Computed values

Ba6AgIn (P-6m2) / DFT-r2SCAN / volume 44 Å^3/atom
rhombohedral Ca1 F2 O2 Ti1 (R3m) / DFT-PBEsol / volume 11 Å^3/atom
monoclinic Ge1 Ni3 Pt1 Si3 (Pm), uniaxial strain ε = -1.2% along [010] / DFT-PBEsol / volume 13 Å^3/atom
hexagonal Al1 Ni1 (P-6m2) / EAM (force field) (remark: doubtful: it relaxed to a cell whose proportions differ from the given one's by over 8%) / volume 14 Å^3/atom [measured: Al1 Ni1 (Pm-3m): volume 11.96 Å³/atom (diffraction)]
zinc blende SiGe (F-43m) / SevenNet-l3i5 (machine-learned potential) / volume 22 Å^3/atom
rhombohedral Cu1 Na1 Nb2 O6 (R3) / DFT (LDA) / volume 11 Å^3/atom
tetragonal Al3 N3 O4 Ti2 (I-4m2), pressurized to 8 GPa / DFT-PBEsol / volume 10 Å^3/atom
rhombohedral N8 Si5 Sn1 (R-3m) / PET-OMat-S (machine-learned potential) / volume 9 Å^3/atom
hexagonal Hf1 Re1 Si1 (P-62m) / DFT-r2SCAN / volume 16 Å^3/atom
orthorhombic Al8 Co3 Ni5 (Pmmm) / DFT-PBEsol / volume 12 Å^3/atom
monoclinic N6 Nb3 Ta2 Zr1 (Cm), uniaxial strain ε = +1.5% along [001] / PET-MAD-S 1.6 (machine-learned potential) / volume 11 Å^3/atom
orthorhombic Br2 F2 Sn1 (Cmmm), under biaxial strain of +1.2% in the (010) plane / rVV10 / volume 29 Å^3/atom